1. rhombohedral FeLiMn2O6 in R3, rhombohedral: DFT-PBEsol (remark: doubtful) average electron effective mass 3.22 m_0
2. orthorhombic ordered In0.75Ga0.25P in Amm2, orthorhombic, +0.75% (001) biaxial strain: DFT (LDA) directionally averaged hole effective mass (harmonic mean) 0.129 m_0, energy relative to the unstrained structure 0.843 meV per atom, average of the two in-plane principal stresses (tension taken as positive) 0.759 GPa
3. TaNbO4 in Cmmm, at 2.5 GPa: MACE-MPA-0 (machine-learned potential) V/N 12.0 A^3/atom
4. cubic ordered K0.5Rb0.5Au in Fm-3m, cubic, -1.6% (001) biaxial strain: MACE-MPA-0 (machine-learned potential) energy relative to the unstrained structure 1.331 meV per atom, average of the two in-plane principal stresses (tension taken as positive) -0.395 GPa
5. hexagonal AgInNi in P63/mmc, hexagonal: r²SCAN+rVV10 average DOS within approximately ±0.2 eV of the Fermi level 0.511 states/eV per atom
6. tetragonal CuSi2Zr in P4/nmm, tetragonal, -1% (001) biaxial strain: DFT (LDA) average DOS within approximately ±0.2 eV of the Fermi level 0.375 states/eV per atom, energy relative to the unstrained structure 2.367 meV per atom, average of the two in-plane principal stresses (tension taken as positive) -2.753 GPa
7. hcp Sn in P63/mmc: PET-OMat-S (machine-learned potential) V/N 27.8 A^3/atom; vs observed: Sn (I41/amd): volume 27.06 Å³/atom (298 K, diffraction)
8. MoSi2-type Al2Fe in I4/mmm, tetragonal: MACE-MPA-0 (machine-learned potential) (remark: without LO-TO splitting) ω_max(Γ) 421 1/cm
9. cubic perovskite SRO: DFT (LDA) (remark: doubtful) formation energy -2.18 eV per atom
10. Ga5AlN6 in P3m1: DFT-PBE theoretical VBM–CBM gap 1.97 eV
11. cubic manganese (Mn) in Im-3m, cubic: DFT (r2SCAN) average DOS within approximately ±0.2 eV of the Fermi level 1.720 states/eV per atom, average vF 3.892 10⁵ m/s
12. trigonal Li2Na2OSe3 in P3m1, trigonal: MACE-MPA-0+D3(BJ) (machine-learned potential) lowest zone-centre optic mode frequency (negative when imaginary) -204.9 1/cm
13. Cs4CdAsP in R3m: optB86b-vdW formation energy -0.43 eV per atom
14. orthorhombic MoNa2O6Ti in Pmm2, orthorhombic: PET-OMat-S (machine-learned potential) V/N 12.2 A^3/atom
15. rhombohedral GaGe2V in R3m, rhombohedral, 1 GPa: PBE+D3(BJ) average DOS within approximately ±0.2 eV of the Fermi level 0.694 states/eV per atom, average vF 4.344 10⁵ m/s
16. trigonal Al2Ga3InN6 in P3m1, trigonal: PET-OMAD-S (machine-learned potential) G_Hill 91.85 GPa, Hill Young's modulus EH 234.2 GPa, c11 302.6 GPa, c12 116.9 GPa, c13 93.47 GPa, c33 348.7 GPa